DFT-PBE gives Pb3GeSn2 (space group Imm2) (+4.5% shear strain between [100] and [010]) a DOS within ~0.2 eV of E$_{F}$ of 0.257 states/eV per atom, an energy relative to the unstrained structure of 2.158 meV atom⁻¹ and a shear stress of 0.398 GPa. HSE06@PBE gives MgO (space group Fm-3m) a calculated minimum direct band gap of 6.239 eV. Experiment gives MgO (Fm-3m) a band gap of 7.8 eV. DFT-PBEsol gives W$_{2}$TeO$_{9}$ (space group Cmmm) a volume of 14.9 Å^3/atom. PET-OMat-S+D3(BJ) (machine-learned potential) predicts that β-Ga2O3 (space group C2/m) (+2% uniaxial strain along [010]) has a volume of 10.9 Å^3/atom. In the lab, unstrained Ga2O3 (C2/m) shows a volume of 10.44 Å³/atom (273 K, diffraction). DFT-PBE predicts that the tantalum titanium carbide Ta$_{2}$TiC$_{3}$ (space group P-3m1) ((11-20)-plane biaxial strain: -2.25%) has a volume of 10.6 Å^3/atom. PET-MAD-S 1.6 (machine-learned potential) gives Zr$_{4}$Al$_{2}$CN (space group P-3m1) a lowest Γ-point phonon frequency excluding acoustic modes (imaginary reported as negative) of 72.63 cm-1. revPBE gives Zr$_{3}$Si$_{3}$N$_{8}$ (space group R3) a calculated band gap E$_{g}$ of 2.48 eV. PET-OMAD-S (machine-learned potential) gives TaNbN2 (space group P-3m1) (+2.4% biaxial strain in the (0001) plane, other dimensions held) an energy relative to the unstrained structure of 25.29 meV atom⁻¹ and a mean in-plane stress (negative in compression) of 15.32 GPa. hybrid DFT (HSE06) gives InBN2 (space group P3m1) a calculated band gap E$_{g}$ of 1.93 eV. DFT-PBE predicts that honeycomb Na$_{2}$IrO$_{3}$ (under biaxial strain of -4.5% in the (001) plane, other dimensions fixed) has a DOS within ~0.4 eV of E$_{F}$ of 0.473 states/eV per atom, a spin polarization near the Fermi level of -45.67 %, a largest on-site spin moment of 0.640 μB and a mean in-plane stress (negative in compression) of -11.87 GPa. In experiments on unstrained Na2IrO3 (C2/m), the ordered moment is 0.22 μB (single crystal, for Ir, single-crystal neutron diffraction). rSCAN gives the hafnium carbide HfC (space group P3m1) (remark: doubtful: it includes the strain energy of another functional's geometry) a formation energy of -0.11 eV per atom. In the lab, HfC (Fm-3m) shows a formation enthalpy of -54.2 kcal/mol (298 K). DFT-PBEsol gives Al$_{2}$B$_{2}$N$_{3}$P (space group Amm2) a volume of 9.9 Å^3/atom. DFT-PBEsol gives the Co-Cu-Al compound CoCuAl$_{2}$ (space group P4/mmm) a magnetic moment of 0.08 μB per atom. PBE+U predicts that the potassium cobalt oxide K$_{3}$CoO$_{3}$ (space group C2/m) has a formation energy of -1.55 eV per atom. revPBE gives the Ru-Co-Ni compound Ru$_{3}$Co$_{2}$Ni (space group P-3m1) (at the lattice parameters of Fe$_{3}$Co$_{2}$Ni) a DOS within ~0.2 eV of E$_{F}$ of 1.266 states/eV per atom, a spin polarization near the Fermi level of -35.29 % and a largest on-site spin moment of 1.195 μB. DFT-PBE gives HfZr$_{3}$Si$_{4}$O$_{4}$ (space group I4mm) (remark: doubtful: it includes the strain energy of another functional's geometry) a formation energy of -1.80 eV per atom. DFT (LDA) gives PbSnCO (space group P3m1) (remark: without LO-TO splitting) a maximum zone-center phonon frequency (no LO-TO splitting) of 630 cm-1. DFT-PBEsol gives the Mg-Al compound MgAl (space group R-3m) (-3% uniaxial deformation along [1-100]) a DOS within ~0.2 eV of E$_{F}$ of 0.426 states/eV per atom, a Fermi velocity averaged over the Fermi surface of 11.40 10⁵ m/s, an energy relative to the unstrained structure of 4.434 meV atom⁻¹ and a uniaxial normal stress (compression negative) of -2.498 GPa. DFT-PBE gives the hafnium zirconium oxide Hf$_{3}$ZrO$_{8}$ (space group Amm2) (-1.6% uniaxial deformation along [100]) a calculated band gap E$_{g}$ of 4.38 eV. PET-OMat-S (machine-learned potential) gives the Be-Pd compound Be$_{5}$Pd (space group F-43m) ((110)-plane biaxial strain: -1%) an energy relative to the unstrained structure of 2.035 meV atom⁻¹ and a mean in-plane stress (negative in compression) of -3.716 GPa. DFT-PBEsol gives ZrSiO$_{4}$ (space group Cmmm) an average electron effective mass of 0.57 m0. DFT-PBEsol gives PbVO3 (space group P4mm) (+0.75% biaxial strain in the (001) plane) a largest on-site spin moment of 0.888 μB, an energy relative to the unstrained structure of 0.786 meV atom⁻¹ and a mean in-plane stress (negative in compression) of 1.158 GPa. DFT-PBEsol gives a 2D sheet of CrPSe$_{4}$ a CBM depth below vacuum of 5.09 eV. DFT-PBEsol gives CuCrS2 (space group R3m) (+1% biaxial strain in the (0001) plane) a volume of 15.9 Å^3/atom. When unstrained CuCrS2 (R3m) is measured, the volume is 16.20 Å³/atom (4 K, diffraction).